Computed values

When Li2MnP2O8 (C2/c) is calculated with DFT (r2SCAN), the magnetic moment is 0.23 μB per atom.
We ran MACE-MPA-0 (machine-learned potential) on CoFe3 (C2/m) and found that its volume per atom is 11.8 Å³ per atom.
We ran GFN1-xTB (tight binding) on ordered W0.5Mo0.5S0.5Se1.5 (P3m1) (-2.25% (0001) biaxial strain) and found that its volume per atom is 18.0 Å³ per atom.
When RbTlPtI6 (F-43m) is calculated with HSE06@PBE, the theoretical Eg^dir is 0.855 eV.
We ran LAK on PbCdSnTe4 (R3m) (remark: doubtful: it includes the strain energy of another functional's geometry) and found that its heat of formation is -0.14 eV atom⁻¹.
We ran PET-OMAD-S (machine-learned potential) on ordered InAs0.5Sb0.5 (R-3m) (-1% (10-10) biaxial strain) and found that its volume per atom is 24.8 Å³ per atom.
When AgBiPI (R3m) is calculated with DFT-LDA, the heat of formation is -0.12 eV atom⁻¹.
When Pb2CuH6 (I4/mmm) is calculated with DFT (PBEsol), the B0 is 59 GPa.
When KPb2PI2 (P-6m2) (at 2 GPa) is calculated with DFT (PBEsol), the unit-cell edge length a is 4.158 Å, the lattice parameter c is 12.67 Å, the ρ is 6.462 g/cm³, the mean distance to the closest neighbouring atom is 3.117 Å and the mean distance between the iodine site and the 6 closest atoms is 3.354 Å.
We ran GFN1-xTB (tight binding) on GaP (R-3m) (-0.75% (0001) biaxial strain) and found that its volume per atom is 23.3 Å³ per atom. In the lab, unstrained GaP (F-43m) shows a volume of 20.24 Å³/atom (diffraction).
We ran rev-vdW-DF2 on In2ClI (Amm2) (-0.75% uniaxial strain along [010]) and found that its theoretical Eg^dir is 1.263 eV.
When Ba2CrSn2O8 (P4bm) is calculated with DFT (r2SCAN), the largest single-site spin moment (m_max) is 1.980 Bohr magnetons.